trigonal TiSi3C4 in P3m1, no. 156, -0.8% biaxial strain parallel to (0001) / GGA-PBE / calculated energy gap 0.77 eV
rhombohedral Sr4ZrO6 (strontium zirconium oxide) in R-3c, no. 167 / SevenNet-l3i5 (machine-learned potential) / elastic stiffness c44 46.83 GPa / Poisson's ratio (Voigt–Reuss–Hill average) 0.279 / longitudinal sound velocity vl (polycrystalline) 5.372 km s⁻¹ / vt (polycrystal) 2.974 km s⁻¹ / elastic-constant Debye temperature TD 389.1 K
rutile magnesium difluoride, P = 2.5 GPa / r2SCAN meta-GGA / lattice parameter a 4.569 Å / length of lattice vector c 3.017 Å / theoretical density 3.285 g/cm³ / average nearest-neighbor distance ⟨dNN⟩ 1.955 Å / d_min(Mg–first shell) 1.955 Å / maximum first-shell bond length around magnesium 1.976 Å; vs experiment: MgF2 (P42/mnm) at ambient pressure: a = 4.621, c = 3.053 Å, density = 3.148 g/cm³ (theoretical density)
NdTe in Fm-3m / GGA-PBE / lattice parameter a 6.447 Å / theoretical density 6.737 g/cm³ / average nearest-neighbor distance ⟨dNN⟩ 3.224 Å; vs experiment: a = 6.3 Å (diffraction), density = 7.4 g/cm³ (cubic, theoretical density)
trigonal MgCdHgTe3 (magnesium cadmium mercury telluride) in P3m1, no. 156 / GGA-PBE / electron band mass 0.04 m0
trigonal MgGeN2 (magnesium germanium nitride) in P3m1, no. 156, -1.6% axial strain in the [0001] direction / r2SCAN+D3(BJ) / volume per atom 11.7 Å3/atom
trigonal intermetallic CoMg2 in P-3m1, no. 164, lattice parameters set to CoAl2 values / GGA-PBE / magnetic moment per atom 0.29 μ_B/atom
orthorhombic Li2TiO3 (lithium metatitanate) in Immm, no. 71, [001], [100] shear strain component = +3.38% / GW (G0W0 from PBEsol) / calculated minimum direct energy gap 4.335 eV
hexagonal CuGa2SiN4 in P-6m2, no. 187, +2.25% biaxial strain parallel to (0001) / RPBE / electronic density of states near the Fermi level (within about 0.2 eV) 0.194 states/eV per atom
orthorhombic Pt3ZnO6 (platinum zinc oxide) in Cmmm, no. 65 / r2SCAN meta-GGA / electron band mass 1.63 m0
A15 Nb3Ga in Pm-3n / SevenNet-l3i5 (machine-learned potential) / volume per atom 17.6 Å3/atom; vs experiment: volume = 17.21 Å³/atom (diffraction)
Hg2CuTi-type Ti2CoSi / GGA-PBE / calculated energy gap 0.00 eV
orthorhombic KCNSe in Pbcm, no. 57 / LAK (remark: doubtful) / directionally averaged hole effective mass (harmonic mean) 1.408 m0
rhombohedral Mn2Te3 (manganese telluride) in R-3c, no. 167 / r2SCAN meta-GGA / calculated energy gap 0.00 eV
orthorhombic AlBN2 in Pmm2, no. 25, P = 2 GPa / rev-vdW-DF2 / volume per atom 11.1 Å3/atom
LaAsTe3 in P21/m, +1.5% uniaxial strain along [100] / DFT-LDA / E(ε) − E(0) 2.199 meV per atom / σ (uniaxial, tension positive) 1.543 GPa
monoclinic Li2NiZrO4 (lithium nickel zirconium oxide) in C2/m, no. 12 / PW91 (remark: doubtful) / electron band mass 2.34 m0
WMoN2 in Pmc21, -3% biaxial strain in the (100) plane / r2SCAN meta-GGA / maximum first-shell bond length around molybdenum 2.179 Å / out-of-plane strain normal to (100) 2.233 %
LaYAlScO6 in R3 / GGA-PBE / K0 122 GPa
GaInO3 in R32, -0.75% uniaxial strain along [0001] / GGA-PBEsol / E(ε) − E(0) 0.452 meV per atom / σ (uniaxial, tension positive) -1.476 GPa
monoclinic Sn2GeSi3N8 in Pm, no. 6, -2% biaxial strain parallel to (001) / GGA-PBEsol / lattice parameter a 7.871 Å / lattice parameter b 3.025 Å / length of lattice vector c 8.151 Å / theoretical density 4.884 g/cm³ / average nearest-neighbor distance ⟨dNN⟩ 1.784 Å / d_min(Ge–first shell) 1.819 Å
cubic CsBr (caesium bromide) in Pm-3m, no. 221, lattice parameters set to TlBr values / GGA-PBEsol / average nearest-neighbor distance ⟨dNN⟩ 3.385 Å / average of the 8 shortest interatomic distances from the Cs site 3.385 Å
monoclinic ordered Zr0.5Ti0.5H in Pm, no. 6 / MS2 (remark: doubtful: it includes the strain energy of another functional's geometry) / formation energy per atom -0.44 eV per atom
tetragonal Ag2GaAlTe4 (silver gallium aluminum telluride) in I-4, no. 82 / PET-OMat-S (machine-learned potential) (remark: without LO-TO splitting) / highest-frequency Γ mode without LO–TO splitting 289 cm^-1
rhombohedral Bi2S3 (bismuth sulphide) in R-3m, no. 166, +1.5% biaxial strain parallel to (0001) / PBEsol0 / calculated minimum direct energy gap 1.823 eV; vs experiment: Bi2S3 (Pnma): smallest direct gap = 1.7 eV (electrodeposited film)
dolomite-type SrB2SnO6, +1% biaxial strain parallel to (0001) / GGA-PBE / total (electronic + ionic) dielectric constant 9.8
ZrSe2, sheet / rSCAN / electron affinity χ 5.60 eV
Sb2SSeTe, 2D form / GGA-PBE / calculated energy gap 0.91 eV
Cs2FBr in Fm-3m / SevenNet-l3i5 (machine-learned potential) (remark: without LO-TO splitting) / highest-frequency Γ mode without LO–TO splitting 95 cm^-1
monoclinic ordered Co2Si0.75Ge0.25 in Pm, no. 6, -3% axial strain in the [010] direction / GGA-PBEsol / magnetic moment per atom 0.12 μ_B/atom
PdNi in P-6m2, +0.75% biaxial strain in the (10-10) plane / GGA-PBE / electronic density of states near the Fermi level (within about 0.2 eV) 2.043 states/eV per atom / Fermi velocity averaged over the Fermi surface 1.961 10⁵ m/s / spin polarization near the Fermi level -83.26 % / largest on-site spin moment 0.893 μB / E(ε) − E(0) 1.153 meV per atom / mean in-plane stress σ∥ (positive = tensile) 1.794 GPa
orthorhombic Ga2Al2P3As in Amm2, no. 38, -1.2% axial strain in the [010] direction / HSE06@PBE / calculated minimum direct energy gap 2.109 eV